Computed values

Compound	Symmetry	Theory	Remark	Result	measured
cubic Fe₄MnO₈Zn	F4̄3m, No. 216	r²SCAN+U	-	highest magnetic moment on any atom 4.00 μB; magnetic polarization J 1.14 T; E(lowest non-FM order) − E(FM) -113 meV per magnetic atom	Mn0.5Zn0.5Fe2O4 (alloy, Fd-3m): saturation magnetisation = 0.25 T (ceramic)
monoclinic F₈Mn₃Tl₂	C2/m, No. 12	r²SCAN+U+rVV10	the magnetic order is undecided	highest magnetic moment on any atom 4.24 μB; magnetic polarization J 0.78 T; E(lowest non-FM order) − E(FM) 0.0 meV per magnetic atom	-
tetragonal Ag₈Cu₈Ge₇Hg₈MnS₃₂	I4̄, No. 82	DFT (r2SCAN)	-	highest magnetic moment on any atom 3.63 μB; magnetic polarization J 0.03 T; Fermi-level spin polarization magnitude 99 %; E(lowest non-FM order) − E(FM) 16 meV per magnetic atom	-
Cu2Cr3TaS8	R-3m	DFT (r2SCAN)	-	highest magnetic moment on any atom 2.73 μB; magnetic polarization J 0.00 T; E(lowest non-FM order) − E(FM) -7 meV per magnetic atom	-
wolframite-type FeVO4	P2/c	hybrid DFT (HSE06)	-	highest magnetic moment on any atom 3.93 μB; magnetic polarization J 0.00 T; E(lowest non-FM order) − E(FM) -23 meV per magnetic atom	FeVO4 (P-1): ordered moment = 4.51 μB (for Fe, the largest of three sites, along the ellipse's major axis, at 2 K, by neutron diffraction)
cubic GaSiV₆	Pm3̄, No. 200	DFT (r2SCAN)	-	highest magnetic moment on any atom 0.27 μB; magnetic polarization J 0.26 T; Fermi-level spin polarization magnitude 41 %; E(lowest non-FM order) − E(FM) 6 meV per magnetic atom	-
tetragonal CrHf₅Sb₂	I4/mcm, No. 140	DFT (r2SCAN)	-	highest magnetic moment on any atom 2.36 μB; magnetic polarization J 0.00 T; Fermi-level spin polarization magnitude 0.00 %; E(lowest non-FM order) − E(FM) -43 meV per magnetic atom	-
Y15TiO16(O2)8	Cm	DFT (r2SCAN)	the magnetic order is undecided	highest magnetic moment on any atom 0.70 μB; magnetic polarization J 0.02 T; E(lowest non-FM order) − E(FM) 0.0 meV per magnetic atom	-
triclinic LiNi₉O₁₀	P1̄, No. 2	DFT (r2SCAN)	-	highest magnetic moment on any atom 1.59 μB; magnetic polarization J 0.07 T; Fermi-level spin polarization magnitude 99 %; E(lowest non-FM order) − E(FM) -107 meV per magnetic atom	-
trigonal Mn₂Sb₂Sr	P3̄m1, No. 164	r²SCAN+rVV10	-	highest magnetic moment on any atom 4.24 μB; magnetic polarization J 0.00 T	-
trigonal FeMn₄Sn₃	P3̄1m, No. 162	DFT (r2SCAN)	-	highest magnetic moment on any atom 3.81 μB; magnetic polarization J 1.39 T; Fermi-level spin polarization magnitude 24 %; E(lowest non-FM order) − E(FM) 23 meV per magnetic atom	-
HfFe4Ge2	P42/mnm	DFT (r2SCAN)	-	highest magnetic moment on any atom 2.58 μB; Fermi-level spin polarization magnitude 20 %; E(lowest non-FM order) − E(FM) 5 meV per magnetic atom	-
monoclinic Ca₈GeMn₈O₃₂Si₇	Cm, No. 8	hybrid DFT (HSE06)	-	highest magnetic moment on any atom 4.27 μB; magnetic polarization J 0.00 T; E(lowest non-FM order) − E(FM) -8 meV per magnetic atom	-
tetragonal B₂MnMo₂	P4/mbm, No. 127	DFT (r2SCAN)	-	highest magnetic moment on any atom 2.75 μB; magnetic polarization J 0.00 T; Fermi-level spin polarization magnitude 0.00 %; E(lowest non-FM order) − E(FM) -20 meV per magnetic atom	-
orthorhombic B₄CrFe₂	Immm, No. 71	DFT (r2SCAN)	-	highest magnetic moment on any atom 1.65 μB; magnetic polarization J 0.00 T; Fermi-level spin polarization magnitude 0.00 %; E(lowest non-FM order) − E(FM) -12 meV per magnetic atom	-
monoclinic Fe₇Zr₂	C2/m, No. 12	DFT (r2SCAN)	-	highest magnetic moment on any atom 2.75 μB; magnetic polarization J 1.44 T; Fermi-level spin polarization magnitude 16 %; E(lowest non-FM order) − E(FM) 73 meV per magnetic atom	-
trigonal CrIn₂Te₄	P3̄m1, No. 164	optB86b-vdW	the magnetic order is undecided	highest magnetic moment on any atom 3.49 μB; magnetic polarization J 0.19 T; Fermi-level spin polarization magnitude 51 %; E(lowest non-FM order) − E(FM) -2 meV per magnetic atom	-
La2FeO5	P21/c	hybrid DFT (HSE06)	-	highest magnetic moment on any atom 3.06 μB; magnetic polarization J 0.00 T; E(lowest non-FM order) − E(FM) -2 meV per magnetic atom	-
rhombohedral BiGdTe₃	R3m, No. 160	r²SCAN+rVV10	-	highest magnetic moment on any atom 7.03 μB; magnetic polarization J 0.00 T; E(lowest non-FM order) − E(FM) -1 meV per magnetic atom	-
rhombohedral Ge₇Sn₂₄Te₃₂V	R3m, No. 160	r²SCAN+rVV10	the magnetic order is undecided	highest magnetic moment on any atom 2.67 μB; magnetic polarization J 0.02 T; E(lowest non-FM order) − E(FM) 1 meV per magnetic atom	-
Na3NiF6	P21/c	r²SCAN+rVV10	-	highest magnetic moment on any atom 2.19 μB; magnetic polarization J 0.00 T; E(lowest non-FM order) − E(FM) -1 meV per magnetic atom	-
cubic Cu₂Mn₃NiO₈	P4₃32, No. 212	DFT (r2SCAN)	-	highest magnetic moment on any atom 2.63 μB; magnetic polarization J 0.58 T; E(lowest non-FM order) − E(FM) -35 meV per magnetic atom	CuNi0.5Mn1.5O4 (alloy, spinel): saturation moment per atom = 0.45 μB (4.2 K)
CeZnSbO	P4/nmm	DFT (r2SCAN)	the magnetic order is undecided	highest magnetic moment on any atom 0.93 μB; magnetic polarization J 0.14 T; Fermi-level spin polarization magnitude 83 %; E(lowest non-FM order) − E(FM) 2 meV per magnetic atom	-
triclinic Ca₁₆F₇N₈O	P1̄, No. 2	hybrid DFT (HSE06)	the magnetic order is undecided	highest magnetic moment on any atom 0.41 μB; magnetic polarization J 0.02 T; E(lowest non-FM order) − E(FM) 0.0 meV per magnetic atom	-
Zn17CrW18N36	C2/m	DFT (r2SCAN)	the magnetic order is undecided	highest magnetic moment on any atom 3.05 μB; magnetic polarization J 0.07 T; E(lowest non-FM order) − E(FM) 0.0 meV per magnetic atom	-
orthorhombic CrInO₄	Cmmm, No. 65	r²SCAN+U	-	highest magnetic moment on any atom 1.12 μB; magnetic polarization J 0.18 T; E(lowest non-FM order) − E(FM) 7 meV per magnetic atom	-
monoclinic As₂CoNiS₂	P2₁, No. 4	DFT (r2SCAN)	-	highest magnetic moment on any atom 0.61 μB; magnetic polarization J 0.13 T; Fermi-level spin polarization magnitude 100 %; E(lowest non-FM order) − E(FM) 18 meV per magnetic atom	-
trigonal CMg₂Sc₂	P3̄m1, No. 164	DFT (r2SCAN)	the magnetic order is undecided	highest magnetic moment on any atom 0.12 μB; magnetic polarization J 0.10 T; Fermi-level spin polarization magnitude 12 %	-
Zr8Ge7OsO32	C2	PBE0	the magnetic order is undecided	highest magnetic moment on any atom 0.91 μB; magnetic polarization J 0.05 T	-
orthorhombic MnPd₂	Pnma, No. 62	DFT (r2SCAN)	-	highest magnetic moment on any atom 4.16 μB; magnetic polarization J 0.00 T; Fermi-level spin polarization magnitude 0.00 %; E(lowest non-FM order) − E(FM) -88 meV per magnetic atom	ordered moment = 4 μB (orthorhombic, powder, for Mn, sample with 32 at% Mn, neutron diffraction)
CoTi2Se4	C2/m	DFT (r2SCAN)	-	highest magnetic moment on any atom 1.84 μB; magnetic polarization J 0.00 T; Fermi-level spin polarization magnitude 0.00 %; E(lowest non-FM order) − E(FM) -8 meV per magnetic atom	-
monoclinic FeMg₃O₄	C2/m, No. 12	r²SCAN+U+rVV10	-	highest magnetic moment on any atom 3.44 μB; magnetic polarization J 0.00 T; E(lowest non-FM order) − E(FM) -2 meV per magnetic atom	-